DFT results

* Rb₂KCu₃AsP [R3m, No. 160]: PBEsol ΔEf -0.25 eV per atom
* Ca6Mg2CN [P4/mmm], 1 + 1 superlattice: PBEsol ΔEf -0.16 eV per atom
* ordered ScTa₀.₅Nb₀.₅N₂ [R3m, No. 160], 1/1 SL: vdW-DF3-opt1 (remark: doubtful: it includes the strain energy of another functional's geometry) ΔEf -1.87 eV per atom
* PdNiSi [P4/nmm, No. 129]: PBEsol ΔEf -0.73 eV per atom
* LuCuSi [P6₃/mmc, No. 194]: WC (remark: doubtful: it includes the strain energy of another functional's geometry) ΔEf -0.66 eV per atom
* HfTiAs [I4/mmm], 1 + 1 superlattice: PBEsol ΔEf -0.67 eV per atom
* Ti₂RuIr [Fm-3m, No. 225]: PBEsol ΔEf -0.78 eV per atom
* Ti2CdAu [Pmm2], 3 + 3 superlattice: PBEsol ΔEf -0.25 eV per atom
* ZrTiCl4Br4 [P2], 1 + 1 superlattice: rev-vdW-DF2 ΔEf -1.72 eV per atom
* CsBaSb [P6₃/mmc, No. 194]: PBEsol ΔEf -0.80 eV per atom
* GdYRu₂Pd₂ [Imm2, No. 44], 1/1 SL: PET-OMat-S (machine-learned potential) ΔEf -0.50 eV per atom
* δ-Pd₂Al₃: r2SCAN ΔEf -0.82 eV per atom
* Ge2AsP [Aem2], 4 + 4 superlattice: PBEsol ΔEf 0.00 eV per atom
* Ta₆FeRu [Amm2, No. 38], 1/1 SL: optB86b-vdW (remark: doubtful: it includes the strain energy of another functional's geometry) ΔEf -0.12 eV per atom
* Y4Ru2Zn2BC [P4/mmm], 1 + 1 superlattice: MACE-MPA-0 (machine-learned potential) ΔEf -0.34 eV per atom
* RhIn2 [Fm-3m]: r2SCAN ΔEf -0.39 eV per atom
* LaFePdSb₂ [P4/nmm, No. 129]: r2SCAN ΔEf -0.60 eV per atom
* LaScAl₄ [Pmma, No. 51], 2/2 SL: r2SCAN ΔEf -0.50 eV per atom
* Ni3HgAlGa [Pmmm], 1 + 1 superlattice: SevenNet-0 (machine-learned potential) ΔEf -0.33 eV per atom
* NbCo₄Cu [F-43m, No. 216]: WC ΔEf -0.08 eV per atom
* UPS [P4/nmm, No. 129]: HSE06 (remark: doubtful: it includes the strain energy of another functional's geometry) ΔEf -1.54 eV per atom
* Cu3Au-type PtCu₃: AM05 (remark: doubtful: it includes the strain energy of another functional's geometry) ΔEf -0.13 eV per atom [observed: formation enthalpy = -43.19 kJ/mol, or -0.1119 eV/atom (powder, direct synthesis calorimetry)]
* Ru2SiGe [R-3m], 2 + 2 superlattice: rSCAN (remark: doubtful: it includes the strain energy of another functional's geometry) ΔEf -0.41 eV per atom
* PtPdGe [P4/nmm, No. 129]: r2SCAN ΔEf -0.47 eV per atom